Calculated properties

AlCo5Ti4 [P4/mmm] by PET-OMat-S (machine-learned potential) (remark: without LO-TO splitting) -> ω_max(Γ) 371 cm^-1
ordered Hf0.75Zr0.25Se2 [R-3m] by r2SCAN+D3(BJ) -> a-axis lattice constant 7.513 Å, c-axis lattice parameter 19.01 Å, density 6.744 g/cm^3, nearest-neighbor distance averaged over all atoms 2.665 Å
AuCr2Se4 [Fd-3m], collinear uudd ordering by HSE06 hybrid DFT -> theoretical Eg 0.00 eV
Co4Pd [R-3m] by EAM (force field) (remark: without LO-TO splitting) -> ω_max(Γ) 298 cm^-1
PbTlBr3 [Pm-3m] by N12-SX (remark: doubtful: it includes the strain energy of another functional's geometry) -> total energy with respect to the Pnma structure 88.89 meV/atom
N [P63/mmc], +1% biaxial strain in the (0001) plane by HSE06+D3 -> electron band mass 1.61 m0
IrCo4Ti [F-43m] by MACE-MPA-0 (machine-learned potential) -> lowest ω_opt(Γ) (< 0 if imaginary) 81.62 cm^-1
Rb2MgHgF6 [Fm-3m] by r2SCAN meta-GGA -> Poisson's ratio (Hill) 0.328, polycrystalline longitudinal elastic wave velocity vl 4.422 km/s, transverse acoustic velocity vT in polycrystalline form 2.240 km/s, elastic-constant Debye temperature TD 298.5 K
Ga5Gd3O12 garnet by r2SCAN meta-GGA -> Poisson's ratio (Hill) 0.286, polycrystalline longitudinal elastic wave velocity vl 6.383 km/s, transverse acoustic velocity vT in polycrystalline form 3.494 km/s, elastic-constant Debye temperature TD 508.8 K; vs experiment: Poisson's ratio = 0.28 (garnet, single crystal, average from measured elastic constants, Brillouin scattering), longitudinal speed of sound = 6.4 km/s (garnet, single crystal, 293 K, Hill average of single-crystal constants, adiabatic, ultrasonic pulse), transverse speed of sound = 3.529 km/s (garnet, single crystal, 298 K, Hill average of single-crystal constants, adiabatic, ultrasonic pulse), Debye temperature = 520 K
SnAl2ZnN4 [P1] by HSE06 hybrid DFT -> energy per atom referenced to the Pm-ordered phase with 46% unlike pairs -6.281 meV/atom
Ag3Pt [I4/mmm] by HSE06 hybrid DFT -> elastic constant C13 110.5 GPa, elastic constant C33 146.7 GPa, elastic constant C44 60.14 GPa, Poisson's ratio (Hill) 0.358, polycrystalline longitudinal elastic wave velocity vl 3.684 km/s, transverse acoustic velocity vT in polycrystalline form 1.733 km/s
Ga6Ni2Co3Rh [I4/mmm], in the RhCo3Ni2Al6 lattice by DFT-LDA -> electronic DOS in a window of about ±0.4 eV centered on the Fermi energy 0.613 states/eV per atom
InKS2 [Pna21], biaxially strained by -1% in the (100) plane by DFT (PBEsol) -> V/N 27.6 Å³ per atom; vs experiment: unstrained InKS2 (C2/c): volume = 27.91 Å³/atom (diffraction)
delafossite GaCuO2 [R-3m], +3.38% [1-100]/[0001] shear strain by SOGGA11 -> theoretical smallest valence-to-conduction band gap at the same k-point 1.639 eV; vs experiment: unstrained GaCuO2 (Pna21): band gap = 1.47 eV (powder, diffuse reflectance absorption edge)
Al2InP2As [Imm2] by DFT (PBEsol) -> ΔHf -0.41 eV/atom
CrCs4Te4 [I-42m] by MACE-MPA-0+D3(BJ) (machine-learned potential) -> ΔHf -0.73 eV/atom
ordered Ga0.2Al0.8N [I4/m] by DFT (PBEsol) -> V/N 8.5 Å³ per atom
PbCdAg2O4 [P2/m] by BEEF-vdW -> ΔHf -0.64 eV/atom
C2Cl6Br5SeTa [Cmc21] by r2SCAN+D3(BJ) -> ΔHf -0.57 eV/atom
Mn3FeAl4 [P4/mmm], -1.5% uniaxial strain along [001] by DFT (PBEsol) -> energy difference ΔE with respect to the unstrained lattice 0.876 meV/atom, longitudinal stress in uniaxial tension (+) or compression (−) -1.403 GPa
Pt3Au3NiSn [Amm2] by SevenNet-l3i5 (machine-learned potential) -> bulk modulus B0 166 GPa
rock-salt HgSe [Fm-3m], initial structure: rock salt by DFT (PBEsol) -> electronic DOS in a window of about ±0.2 eV centered on the Fermi energy 0.515 states/eV per atom, average Fermi velocity 6.871 10⁵ m/s
Al4CoPt2 [P4/mmm] by MACE-MPA-0 (machine-learned potential) -> shear modulus (VRH average) 52.83 GPa, Young's modulus (Voigt–Reuss–Hill average) 142.4 GPa, elastic constant C11 257.4 GPa, elastic constant C12 80.53 GPa, elastic constant C13 129.5 GPa, elastic constant C33 215.2 GPa
CsRbNiBr5 [Imm2] by HSE06 hybrid DFT -> theoretical Eg 1.09 eV